Q: What does LDA give for the (110) surface of fcc Ir in Fm-3m (6.8 Å film)?
A: The work function φ is 5.11 eV.
Measurements on it find a work function of 5.42 eV (single crystal, (110) face, recommended value from a review of measurements).

Task: estimate the PBE result for a sheet of C.
Answer: work function φ 4.25 eV

Task: estimate the LDA result for FeMnV₂(110) in P4/mmm (6.0 Å slab) (remark: doubtful).
Answer: work function φ 4.68 eV

Q: What does LDA give for a (001) film of CuAl (approximately 13 Å thick, indexed in the ordered unit cell, with Ag on the outermost Cu sites)?
A: The work function φ is 4.44 eV.

Q: What does PBEsol give for Nb substituting for Hf (next to 2 S, 2 Se and 2 Te) in a sheet of Hf2SSe2Te (25% Nb) (remark: doubtful)?
A: The work function φ is 4.82 eV.

Q: What does PBEsol give for a (10-11) film of Ga₂La (thickness ≈ 9 Å, Li substituted for the outermost Ga)?
A: The work function φ is 2.16 eV.

Q: What does PBE give for Fe₂SeTe(112̄0) in P6̄m2 (8.0 Å slab)?
A: The work function φ is 4.89 eV.

Task: estimate the PBE result for the (100) surface of TiVO4 in I-4m2 (3.8 Å film).
Answer: work function φ 4.80 eV

Q: What does PBE give for MoW(100) in Cmmm (11.1 Å slab)?
A: The work function φ is 4.01 eV.

Q: What does PBE give for GaIn₂PSb₂(010) in Imm2 (20.0 Å slab)?
A: The work function φ is 4.44 eV.

Q: What does r2SCAN give for the (001) surface of epsilon-Ti2N in P42/mnm (7.5 Å film)?
A: The work function φ is 3.14 eV.

Q: What does PBE give for a sheet of TiBr₃?
A: The work function φ is 4.97 eV.

Q: What does PBE give for MoHf(010) in Cmmm (9.8 Å slab)?
A: The work function φ is 4.10 eV.

Q: What does PBE give for a (0001) film of CdMg₃ (thickness ≈ 10 Å, Au substituted for the outermost Cd)?
A: The work function φ is 3.86 eV.

Q: What does revPBE give for ReW₂(001) in Fmmm (13.2 Å slab)?
A: The work function φ is 4.51 eV.

Task: estimate the PBE result for B2 AlCo(110) (8.0 Å slab).
Answer: work function φ 5.01 eV